Computed values

| Compound | Symmetry | System | Theory | Calculated minimum vertical band gap [eV] | observed |
|---|---|---|---|---|---|
| rhombohedral GaAlO₃ | R3̄, #148 | P = 1.5 GPa | HSE06@PBE | 6.033 | GaAlO3 (alloy, R-3c): band gap = 6.45 eV (film, XPS energy-loss onset) |